Calculated properties

Q: What does HSE06 give for ScInOSe2 (P4/nmm, no. 129)?
A: The ΘD (elastic) is 238.8 K.

Q: What does r²SCAN give for InAl2Ga3N6 (P1)?
A: The static dielectric constant ε0 is 10.

Task: estimate the r²SCAN result for LaCu2Si (R-3m, no. 166).
Answer: D(E) averaged from about 0.2 eV below to about 0.2 eV above EF 0.570 states/eV per atom and average electron speed at the Fermi level 4.859 10⁵ m/s

Task: estimate the PET-MAD-S 1.6 (machine-learned potential) result for ordered Si0.5Ge0.125Sn0.375 (Cmm2, no. 35) (+4.5% biaxial strain in the (001) plane, other dimensions held) (remark: without LO-TO splitting).
Answer: top zone-centre optical mode 375 cm^-1

Q: What does HSE06 give for Mg3Cd5S8 (R3m)?
A: The calculated bandgap is 2.7 eV.

Task: estimate the HSE06 result for 2H-Si0.5Ge0.5 (+1.2% shear strain between [11-20] and [0001]).
Answer: calculated bandgap 1.0 eV
Experiment gives Si0.5Ge0.5 (alloy, amorphous) an optical gap of 1.43 eV (film, hydrogenated a-Si,Ge:H, about 50 at.% Ge, magnetron sputtered, Tauc plot).

Q: What does HSE06 give for Nb2CN (P3m1, no. 156)?
A: The D(E) averaged from about 0.2 eV below to about 0.2 eV above EF is 0.505 states/eV per atom.

Task: estimate the PET-OMat-S (machine-learned potential) result for YV2Ga2 (I4/mmm).
Answer: lowest zone-center optical phonon frequency (negative if imaginary) 126.8 cm^-1

Q: What does MACE-MPA-0+D3(BJ) (machine-learned potential) give for MgAcGeBr (R-3m, no. 166) (remark: without LO-TO splitting)?
A: The top zone-centre optical mode is 258 cm^-1.

Task: estimate the HSE06 result for Ag2CdPbS4 (I-42m, no. 121).
Answer: E_f -0.3 eV atom⁻¹

Q: What does PBEsol give for zinc-blende ZnS (F-43m) (+3% uniaxial strain along [110], other dimensions held)?
A: The elastic strain energy is 6.545 meV atom⁻¹ and the σ_uniaxial (tensile > 0) is 3.814 GPa.

Q: What does HSE06 give for AlSb (P4_2/mnm, no. 136) (-1.5% uniaxial strain along [110])?
A: The mean atomic volume is 31 Å³/atom.
Experimentally, unstrained AlSb (F-43m) has a volume of 28.86 Å³/atom (diffraction).

Task: estimate the PBEsol result for LiPtGa2 (Fm-3m, no. 225).
Answer: E_f -0.6 eV atom⁻¹

Q: What does PBEsol give for BaAg2AuZn (I4mm, no. 107)?
A: The resistivity–mean free path product in the basal plane is 16.67 10⁻¹⁶ Ω m², the c-axis resistivity–mean free path product is 14.01 10⁻¹⁶ Ω m², the Poisson's ratio (Hill) is 0.377, the longitudinal wave velocity of the polycrystalline aggregate is 3.073 km s⁻¹, the transverse sound velocity vt of the polycrystalline aggregate is 1.364 km s⁻¹ and the ΘD (elastic) is 162.3 K.

Task: estimate the PBEsol result for Rb2AuBr (R-3m, no. 166) (on the lattice of Rb2AuCl) (remark: without LO-TO splitting).
Answer: top zone-centre optical mode 99 cm^-1

Task: estimate the r²SCAN result for Y3Zn2Al (P4/mmm, no. 123).
Answer: E_f -0.4 eV atom⁻¹